Calculated properties

With DFT-r2SCAN, we obtain for ScMgAu4Al2 [R-3m] a shear modulus of 27.6 GPa, a Young's modulus of 77.0 GPa, a Poisson ratio of 0.39, a D_calc of 11 g/cm3, a bulk modulus of elasticity of 118 GPa and an elastic anisotropy (universal index) of 1.2.
With DFT-r2SCAN, we obtain for B-type Pm2O3 a shear modulus of 57.0 GPa, a Young's modulus of 150 GPa, a Poisson ratio of 0.32, a D_calc of 7.31 g/cm3, a bulk modulus of elasticity of 133 GPa and an elastic anisotropy (universal index) of 1.1. In experiments on Pm2O3 (C2/m), the density is 7.48 g/cm³ (B-form (monoclinic)).
Calculations on KOsOF4 [C2/m] with DFT-r2SCAN yield a shear modulus of 27.8 GPa, a Young's modulus of 67.9 GPa, a Poisson ratio of 0.22, a D_calc of 5.36 g/cm3, a bulk modulus of elasticity of 23.1 GPa and an elastic anisotropy (universal index) of 8.1.
Calculations on La2CoGa [P21/m, No. 11] with DFT-r2SCAN yield a shear modulus of 10.1 GPa, a Young's modulus of 28.1 GPa, a Poisson ratio of 0.39, a D_calc of 6.64 g/cm3, a bulk modulus of elasticity of 42.5 GPa and an elastic anisotropy (universal index) of 7.4.
Calculations on Ag3(PO4)2 [P-1, No. 2] with DFT-r2SCAN yield a shear modulus of 24.6 GPa, a Young's modulus of 65.4 GPa, a Poisson ratio of 0.33, a D_calc of 5.00 g/cm3, a bulk modulus of elasticity of 57.8 GPa and an elastic anisotropy (universal index) of 2.4.
Calculations on Sr3ErRhO6 [R-3c, No. 167] with DFT-r2SCAN yield a shear modulus of 66.8 GPa, a Young's modulus of 169 GPa, a Poisson ratio of 0.27, a D_calc of 6.74 g/cm3, a bulk modulus of elasticity of 119 GPa and an elastic anisotropy (universal index) of 0.31.
Calculations on Sr2CaZn3 [P4/mmm, No. 123] with DFT-r2SCAN yield a shear modulus of 19.5 GPa, a Young's modulus of 48.2 GPa, a Poisson ratio of 0.23, a D_calc of 4.12 g/cm3, a bulk modulus of elasticity of 30.2 GPa and an elastic anisotropy (universal index) of 0.22.
Calculations on YVPd6 [P4/mmm, No. 123] with DFT-r2SCAN yield a shear modulus of 68.7 GPa, a Young's modulus of 180 GPa, a Poisson ratio of 0.31, a D_calc of 10.2 g/cm3, a bulk modulus of elasticity of 156 GPa and an elastic anisotropy (universal index) of 0.32.
With DFT-r2SCAN, we obtain for Hf3Ru4Ga [Pmmm, No. 47] a shear modulus of 99.2 GPa, a Young's modulus of 258 GPa, a Poisson ratio of 0.30, a D_calc of 13.1 g/cm3, a bulk modulus of elasticity of 212 GPa and an elastic anisotropy (universal index) of 0.18.
With DFT-r2SCAN, we obtain for Ca4SnS5 [I4, No. 79] a shear modulus of 37.4 GPa, a Young's modulus of 92.5 GPa, a Poisson ratio of 0.24, a D_calc of 3.09 g/cm3, a bulk modulus of elasticity of 58.3 GPa and an elastic anisotropy (universal index) of 0.52.
Calculations on SrZn2Ga2 [I4/mmm, No. 139] with DFT-r2SCAN yield a shear modulus of 35.3 GPa, a Young's modulus of 88.0 GPa, a Poisson ratio of 0.25, a D_calc of 5.89 g/cm3, a bulk modulus of elasticity of 57.9 GPa and an elastic anisotropy (universal index) of 0.35.
With DFT-r2SCAN, we obtain for Mn2SiS4 olivine a shear modulus of 31.3 GPa, a Young's modulus of 80.3 GPa, a Poisson ratio of 0.28, a D_calc of 3.21 g/cm3, a bulk modulus of elasticity of 60.5 GPa and an elastic anisotropy (universal index) of 0.27. As measured, Mn2SiS4 (phase not stated) has a density of 3.11 g/cm³ (orthorhombic).
Calculations on Sc6AuZn5 [Cmmm] with DFT-r2SCAN yield a shear modulus of 49.5 GPa, a Young's modulus of 125 GPa, a Poisson ratio of 0.26, a D_calc of 5.90 g/cm3, a bulk modulus of elasticity of 87.3 GPa and an elastic anisotropy (universal index) of 1.2.
With DFT-r2SCAN, we obtain for La9Co2In3 [P-3m1] a shear modulus of 21.4 GPa, a Young's modulus of 54.0 GPa, a Poisson ratio of 0.26, a D_calc of 6.50 g/cm3, a bulk modulus of elasticity of 38.1 GPa and an elastic anisotropy (universal index) of 0.43.
With DFT-r2SCAN, we obtain for YNi3Si3 [I4/mmm] a shear modulus of 80.2 GPa, a Young's modulus of 207 GPa, a Poisson ratio of 0.29, a D_calc of 6.11 g/cm3, a bulk modulus of elasticity of 163 GPa and an elastic anisotropy (universal index) of 0.45.
Calculations on NdZn5 [P6/mmm, No. 191] with DFT-r2SCAN yield a shear modulus of 45.8 GPa, a Young's modulus of 117 GPa, a Poisson ratio of 0.28, a D_calc of 7.57 g/cm3, a bulk modulus of elasticity of 87.1 GPa and an elastic anisotropy (universal index) of 0.73.
With DFT-r2SCAN, we obtain for 9R Na [R-3m] a shear modulus of 2.8 GPa, a Young's modulus of 7.4 GPa, a Poisson ratio of 0.34, a D_calc of 1.01 g/cm3, a bulk modulus of elasticity of 7.7 GPa and an elastic anisotropy (universal index) of 1.6. Experimentally, Na (Im-3m) has a Young's modulus of 3.9 GPa (polycrystal, 295 K, nanoindentation). Experimentally, Na (bcc, Im-3m) has a shear modulus of 2.53 GPa (298 K), a Poisson's ratio of 0.34 (298 K), a density of 0.97 g/cm³ and a bulk modulus of 6.4 GPa.
Calculations on Sr8PdN4 [R-3m, No. 166] with r2SCAN+rVV10 yield a shear modulus of 17.1 GPa, a Young's modulus of 44.0 GPa, a Poisson ratio of 0.29, a D_calc of 4.00 g/cm3, a bulk modulus of elasticity of 33.6 GPa and an elastic anisotropy (universal index) of 1.8.
With DFT-r2SCAN, we obtain for Sc2MgGa9 [P4/mmm, No. 123] a shear modulus of 22.7 GPa, a Young's modulus of 61.7 GPa, a Poisson ratio of 0.36, a D_calc of 5.99 g/cm3, a bulk modulus of elasticity of 73.8 GPa and an elastic anisotropy (universal index) of 0.61.
With DFT-r2SCAN, we obtain for LaPd6Al [P4/mmm] a shear modulus of 39.7 GPa, a Young's modulus of 109 GPa, a Poisson ratio of 0.37, a D_calc of 10.1 g/cm3, a bulk modulus of elasticity of 138 GPa and an elastic anisotropy (universal index) of 0.60.
With DFT-r2SCAN, we obtain for Sc2Mg2Ag3Zn [P-4m2] a shear modulus of 33.9 GPa, a Young's modulus of 89.0 GPa, a Poisson ratio of 0.31, a D_calc of 5.90 g/cm3, a bulk modulus of elasticity of 78.9 GPa and an elastic anisotropy (universal index) of 1.6.
Calculations on BaPb2(CO3)2F2 [R-3m] with r2SCAN+rVV10 yield a shear modulus of 27.6 GPa, a Young's modulus of 71.8 GPa, a Poisson ratio of 0.30, a D_calc of 6.65 g/cm3, a bulk modulus of elasticity of 54.6 GPa and an elastic anisotropy (universal index) of 0.50.
With DFT-r2SCAN, we obtain for Hf5O2N5 [C2/m, No. 12] a shear modulus of 144 GPa, a Young's modulus of 364 GPa, a Poisson ratio of 0.26, a D_calc of 11.9 g/cm3, a bulk modulus of elasticity of 253 GPa and an elastic anisotropy (universal index) of 0.65.
With DFT-r2SCAN, we obtain for Y3Mg2Au3Zn [Amm2, No. 38] a shear modulus of 26.5 GPa, a Young's modulus of 71.8 GPa, a Poisson ratio of 0.35, a D_calc of 8.19 g/cm3, a bulk modulus of elasticity of 81.8 GPa and an elastic anisotropy (universal index) of 1.4.